Simulation summary

At the GGA-PBEsol level, FeVO₃ (space group R3c, #161) ((0001) in-plane biaxial strain of +3%) (remark: doubtful) shows a calculated band gap E_g of 0.00 eV.

At the HSE06@PBE level, ordered In₀.₅Ga₀.₅Se₀.₅Te₀.₅ (space group R3m, #160) shows a calculated band gap E_g of 0.87 eV.

At the HSE level, Pb₂ZrRuO₆ (space group Fm3̄m, #225) shows a calculated band gap E_g of 0.00 eV.

At the HSE06@PBE level, YGa2AlAs4 (space group Pm) shows a calculated band gap E_g of 1.19 eV.

At the AM05 level, BaSrLaRuO6 (space group R3) (-3% biaxial strain in the (0001) plane) shows a calculated band gap E_g of 0.19 eV.

At the PBE0 level, SnSi₂Ge₃ (space group I4̄m2, #119) ((001) in-plane biaxial strain of -1.5%) shows a calculated band gap E_g of 1.43 eV.

At the HSE06@PBE level, ordered AlAs₀.₈₇₅Sb₀.₁₂₅ (space group Pm, #6) ((001) in-plane biaxial strain of +2%) shows a calculated band gap E_g of 1.88 eV.

According to WC, WZ aluminum arsenide ((101̄0) in-plane biaxial strain of -2%) has a calculated band gap E_g of 1.38 eV. Measurements on unstrained AlAs (zincblende, F-43m) find a band gap of 2.15 eV (298 K).

At the GGA-PBEsol level, an atomically thin sheet of aluminum nitride (AlN) shows a calculated band gap E_g of 2.96 eV.

At the GGA-PBE level, LaOs₄Sb₁₂ (space group Im3̄, #204) shows a calculated band gap E_g of 0.00 eV. In experiments on it, the band gap is 0 eV (a metal, no gap).

According to rSCAN, CoSnS₃ (space group R3c, #161) (spin polarization neglected) has a calculated band gap E_g of 0.00 eV.

According to r²SCAN+rVV10, Janus SnSSe (space group P3m1) has a calculated band gap E_g of 1.02 eV. Measurements on SnSSe (alloy, P-3m1) find a band gap of 1.59 eV (nanostructure, diffuse reflectance).